formula & symmetry & system & functional & remark & result & experiment \\
\hline
Cs2K2Cd3O5 & P-1 & element: O & r²SCAN, with a core hole & - & average O 1s binding energy (core-hole method) 527.53 eV; span of 1s XPS binding energies over all oxygen sites 0.41 eV & - \\
rhombohedral MgNi4O8 & R-3m, no. 166 & temperature: 300 & r²SCAN+U & - & relative weight of four-phonon processes in the scattering of heat-conducting phonons at 300 K (r2SCAN+U Boltzmann transport) 2.8 %; r2SCAN+U BTE phonon MFP at 50% thermal conductivity accumulation at 300 K 97.6 nm & - \\
chalcopyrite MgSiAs2 & I-42d & - & r²SCAN's bands fitted to HSE06's (with spin-orbit coupling) & - & HSE06 band gap of the underlying bands, including spin–orbit coupling 1.78 eV & - \\
rhombohedral Ca10Al6Ge9 & R-3m, no. 166 & - & HSE06 & - & computed min. direct gap 0.32 eV & - \\
AlO(OH) & Pmn21 & - & r2SCAN & - & computed energy gap 6.91 eV & - \\
orthorhombic Li2FeSiO4 & Pmn21, no. 31 & - & Boltzmann equation in r²SCAN & without scattering by spins & ratio of maximum to minimum directional lattice thermal conductivity at 300 K from the Boltzmann transport equation with the r2SCAN functional 1.80; lowest principal lattice thermal conductivity at 300 K from the phonon Boltzmann equation with r2SCAN force constants 7.39 W/mK; mean phonon thermal conductivity at 300 K calculated with the r2SCAN functional 9.76 W/mK & - \\
forsterite (Mg2SiO4) & Pnma, no. 62 & - & r²SCAN+rVV10 & - & average volume per atom 10.2 Å3/atom & volume 10.37 Å³/atom (295 K, diffraction) \\
tetragonal SrSn3Se4 & P4/mmm, no. 123 & spin-restricted & optB86b-vdW & - & average volume per atom 28.1 Å3/atom & - \\
monoclinic SnVO4 & C2/m, no. 12 & - & r2SCAN & - & E_form -1.74 eV per atom & - \\
cubic CsAlO2(110) surface & Fd-3m, no. 227 & - & r2SCAN & - & γ_surf 1.05 J m⁻² & - \\
orthorhombic CoPd2Te2 & Ibam, no. 72 & - & Eliashberg theory (on r²SCAN's linear response, with PBEsol's spin-orbit correction) & - & Sommerfeld coefficient γ (r2SCAN, SOC-corrected where applicable) 4.54 mJ/(mol K²); anisotropic Eliashberg Tc (r2SCAN, with any spin-orbit correction) 0.0 K; electron-phonon mass enhancement parameter λ 0.171; Tc (iso. Eliashberg, r2SCAN, incl. any SOC correction) 0.0 K; λ⟨ω²⟩ (r2SCAN, with any SOC correction) 42 meV²; ω_log 12.2 meV & - \\
orthorhombic La2Pd2Al(100) surface & Immm, no. 71 & - & r2SCAN & - & γ_surf 0.98 J m⁻² & - \\
tetragonal Ra4Bi2O & I4mm, no. 107 & - & r²SCAN+rVV10 & - & E_form -1.57 eV per atom & - \\
orthorhombic ZnSnF4 & Cmc21, no. 36 & - & r²SCANh & - & computed energy gap 5.25 eV & - \\
monoclinic Ti3Ta2C4 & C2/m, no. 12 & spin-orbit: if heavy & Ziman's formula (on r²SCAN's electron-phonon coupling, with PBEsol's spin-orbit correction) & - & temperature coefficient of the phonon-limited resistivity at 300 K (r2SCAN, with any spin-orbit correction) 0.465 % per K & - \\
tetragonal AgIn2AsSe2 & I-4m2, no. 119 & - & HSE06 & - & computed energy gap 0.54 eV & - \\